Computed values

| Formula | Space group | Theory | Energy of formation [eV/atom] | experimental value |
|---|---|---|---|---|
| In4(P2S6)3 | P21/c | LDA | -0.40 | - |
| AlB2-type CrB2 | P6/mmm | GGA-PBE | -0.35 | formation enthalpy = -31 kcal/mol (C32, hexagonal) |
| RbY(TeO3)2 | Pnma | r²SCAN+rVV10, corrected for spin-orbit coupling | -2.07 | - |
| CeRu2Si2 | I4/mmm | revPBE+D3 | -0.89 | - |
| corundum-type Ti2O3 | R-3c | r²SCAN | -3.15 | formation enthalpy = -1521.6 kJ/mol, or -3.1541 eV/atom (298 K) |
| rutile CoF2 | - | PBE0 | -2.54 | formation enthalpy = -692 kJ/mol (single crystal, 298 K) |
| rock-salt YbSe | Fm-3m | PBE+D3 | -2.01 | formation enthalpy = -443.9 kJ/mol (298 K, mean of second and third law, EuSe thermal functions used, Knudsen weight loss) |
| chalcopyrite CuInSe2 | I-42d | rVV10 | -0.40 | formation enthalpy = -200 kJ/mol |
| Y2Mo4O15 | P21/c | revTPSS | -2.36 | - |
| CaZn2N2 | P-3m1 | GGA-PBE | -0.36 | - |
| cubic perovskite BaZrO3 | - | B3LYP | -3.59 | formation enthalpy = -1779.4 kJ/mol |
| Nd3Ni13B2 | P6/mmm | r²SCAN+rVV10 | -0.34 | - |
| Pd3Pb | Pm-3m | BEEF-vdW | -0.29 | formation enthalpy = -118.4 kJ/mol (high-temperature direct synthesis calorimetry) |
| Mn2SiO4 | Pnma | GGA-PBE | -1.94 | formation enthalpy = -1730.5 kJ/mol (298 K) |
| InPS4 | I-4 | vdW-DF2 | -0.39 | - |
| HgSO4 | Pmn21 | revTPSS | -0.98 | formation enthalpy = -1.216 eV/atom (orthorhombic, 298 K) |